Simulation summary

| Formula | Symmetry | System | Functional | Remark | Result | experimental value |
|---|---|---|---|---|---|---|
| Cs2CdPbI6 | Fm-3m, #225 | - | PET-MAD-S 1.6 (machine-learned potential) | - | V/N 46.4 Å³ per atom | - |
| trigonal In$_{5}$AlAs$_{6}$ | P3m1, No. 156 | (0001) plane strained biaxially by -2.25%, remaining dimensions unchanged | LDA | doubtful: the gap is so narrow that the bands may be crossed or inverted | calculated bandgap energy 0.04 eV | - |
| rhombohedral MgCdGe$_{2}$O$_{6}$ | R3, No. 146 | - | PET-OMAD-S (machine-learned potential) | - | V/N 10.5 Å³ per atom | - |
| cubic Fe$_{3}$Sn | Fm$\bar{3}$m, No. 225 | treated as non-magnetic | PBEsol | - | total energy with respect to the ferromagnetically initialised solution 434.9 meV per Fe atom | - |
| cubic manganese dioxide | Fd$\bar{3}$m, No. 227 | ferromagnetic | PBEsol | - | maximum atom-resolved spin moment 2.812 μB | MnO2 (rutile, P42/mnm): ordered moment = 2.34 μB (for Mn, neutron scattering) |
| Ta2CoCu | P4/mmm | - | r²SCAN | - | calculated bandgap energy 0.00 eV | - |
| trigonal GeSi$_{2}$ | P$\bar{3}$m1, No. 164 | -2% (0001) biaxial strain | r²SCAN | - | m$_{h}$* (harmonic average over directions) 0.185 m_0; energy relative to the unstrained structure 11.79 meV per atom; average in-plane stress (tensile positive) -4.650 GPa | - |
| gallium(II) sulfide | - | two-dimensional crystal | HSE06 | - | calculated bandgap energy 3.30 eV | - |
| orthorhombic Hf$_{2}$ZrGeO$_{8}$ | Amm2, No. 38 | - | LDA | - | density 8.586 g/cc; mean nearest-neighbour (NN) spacing 1.949 angstrom; lattice constant a 3.539 angstrom; unit-cell edge length b 6.829 angstrom; length of lattice vector c 10.38 angstrom; mean distance d$_{avg}$ of the 4 nearest atoms from the Ge site 1.892 angstrom | - |
| 2H-copper gallium oxide | - | - | SevenNet-0 (machine-learned potential) | - | V/N 11.3 Å³ per atom | CuGaO2 (R-3m): volume = 11.32 Å³/atom (diffraction) |
| CoNi3Si4 | Pm | +3% biaxial strain in the (010) plane | PBE | - | lattice constant a 5.382 angstrom; unit-cell edge length b 3.079 angstrom; length of lattice vector c 5.899 angstrom; density 5.901 g/cc; mean nearest-neighbour (NN) spacing 2.300 angstrom; distance from nickel to the closest atom in its first coordination shell 2.295 angstrom | - |
| rhombohedral chromium borate | R$\bar{3}$c, No. 167 | - | PBEsol | - | net magnetic moment μ 0.00 μB/atom | - |
| monoclinic Hg$_{2}$P$_{3}$ | C2/m, No. 12 | - | PBEsol | - | density 7.213 g/cc; mean nearest-neighbour (NN) spacing 2.389 angstrom; lattice constant a 5.682 angstrom; unit-cell edge length b 19.38 angstrom; length of lattice vector c 4.340 angstrom; ∠(a, c) of the conventional cell 107.8 deg | - |
| AgBiO2 | Pmc21 | - | HSE06@PBE | - | calculated minimum direct band gap 1.686 eV | - |
| hexagonal In$_{2}$GaAlO$_{6}$ | P$\bar{6}$m2, No. 187 | pressurized to 4 GPa | r²SCAN | - | m$_{e}$* 0.27 m_0 | - |
| orthorhombic GdCu$_{5}$In | Pnma, No. 62 | - | PBE+U | - | V/N 16.0 Å³ per atom | - |